DFT results

* Mg2SnPbS2Se2 in Cm: r2SCAN meta-GGA minimum first-shell distance around Pb 2.932 Å, longest Pb bond length in the first coordination shell 3.258 Å
* Lu2Hf2O5Se2 in I4/mmm, on the lattice of La2Hf2O5Se2: DD-RSH-CAM calculated band gap 3.86 eV
* Pd₃Sc₂Ti in P2/m, no. 10: HSE06 hybrid DFT mean density of states in a window of roughly ±0.4 eV centred on EF 0.561 states/eV per atom
* FLi₂O₂Sc in P3̄m1, no. 164: PET-OMAD-S (machine-learned potential) single-crystal elastic constant C44 38.89 GPa, Poisson's ratio (Hill) 0.251, polycrystalline longitudinal sound velocity 7.346 km s⁻¹, polycrystalline shear wave velocity 4.236 km s⁻¹, Debye temperature derived from elastic moduli 659.9 K
* kesterite Cu2ZnSnSe4 in I-4, +2% biaxial strain in the (001) plane, other dimensions held: r2SCAN meta-GGA mean nearest-neighbor separation 2.474 Å, minimum first-shell distance around Cu 2.446 Å, longest Cu bond length in the first coordination shell 2.454 Å
* PS₃Sc₄ in Pm3̄m, no. 221: PET-OMAD-S (machine-learned potential) G_Hill 61.81 GPa, isotropic Young's modulus in the Voigt–Reuss–Hill (VRH) scheme 155.2 GPa, highest Γ-point phonon frequency of the simulation cell 361.8 1/cm, E_mix (ref. ScS and ScP, both Fm3̄m) -36.72 meV per atom, Poisson's ratio (Hill) 0.256, polycrystalline longitudinal sound velocity 7.151 km s⁻¹
* Y3InN in Pm-3m, +2.25% biaxial strain in the (001) plane, other dimensions held: DFT (PBEsol) mean density of states in a window of roughly ±0.2 eV centred on EF 0.405 states/eV per atom, Drude plasma energy ħω_p averaged over directions 3.044 eV, ħω_p,ab 3.072 eV, Drude plasma energy ħω_p along the c axis 2.987 eV, ⟨ρλ⟩ (orientational average) 23.45 10⁻¹⁶ Ω m², resistivity–mean free path product in the basal plane 23.01 10⁻¹⁶ Ω m²
* Y3CuS6 in P-1: DFT (PBEsol) average volume per atom 21.2 Å3/atom
* BaCu2GeS3Se in P1, +1% biaxial strain in the (100) plane: HSE06 hybrid DFT calculated band gap 1.96 eV
* Na2HfSO6 in R-3: HISS+SOC single-crystal elastic constant C33 341.9 GPa, single-crystal elastic constant C44 99.24 GPa, Poisson's ratio (Hill) 0.269, polycrystalline longitudinal sound velocity 7.553 km s⁻¹, polycrystalline shear wave velocity 4.246 km s⁻¹, Debye temperature derived from elastic moduli 656.1 K
* Ge₂Ru₆SnZr₃ in Immm, no. 71: DFT (PBEsol) formation enthalpy -0.61 eV per atom
* Ca₂O₄Si in Pbam, no. 55: DFT (PBEsol) average volume per atom 11.0 Å3/atom [experiment: Ca2O4Si (P21/c): volume 12.32 Å³/atom (diffraction)]
* NaAg3ZrS4 in P-43m: DFT (PBEsol) average volume per atom 24.3 Å3/atom
* HfPtS₆Ti in P3m1, no. 156: DFT-LDA average volume per atom 18.6 Å3/atom
* CuInMgY in F4̄3m, no. 216, on the lattice of MgYAgCu: DFT (PBEsol) dimensionless electron–phonon coupling λel-ph 0.348, mean free path le of conduction electrons at 300 K 9.395 nm
* In2Bi in P63/mmc: DFT-LDA mean density of states in a window of roughly ±0.2 eV centred on EF 0.424 states/eV per atom